First-principles data

A two-dimensional (2D) nanosheet of ordered Ge0.5Sn0.5SSe (lattice parameters set to ZrSnS2Se2 values) was studied in PBEsol, where its electron affinity equals 5.81 eV.
GeSi2C2 (space group R3m) (at 1.5 GPa) was studied in rev-vdW-DF2, where its density of states within about 0.2 eV of the Fermi energy equals 0.222 states/eV per atom.
Within r2SCAN, a sheet of NbW3S8 (-2.4% uniaxial strain along a shortest lattice vector) is found to have a density of states within about 0.2 eV of the Fermi energy of 0.329 states/eV per atom.
Within PBE+U, Eu6Zn15Al8Si (space group Fm-3m) is found to have a magnetic moment of 0.00 μ_B/atom.
fluorite-type NiSi2 (under uniaxial strain of +3% in the [001] direction) was studied in rSCAN, where its calculated bandgap equals 0.00 eV.
SnGe (space group F-43m) (at 4.5 GPa) was studied in PBEsol, where its volume equals 26.8 Å3/atom.
Within r2SCAN, SrAl2Si2 (space group P-3m1) is found to have a unit-cell edge length a of 4.188 Å, a unit cell dimension c of 7.443 Å, a density of 2.905 g cm⁻³ and an average distance from each atom to its closest neighbor of 2.657 Å. When it is measured, a = 4.19, c = 7.429 Å (trigonal CaAl2Si2-type, powder XRD).
Within PBE, ordered PdGe0.25Si0.75 (space group R3) is found to have a density of states within about 0.2 eV of the Fermi energy of 0.305 states/eV per atom.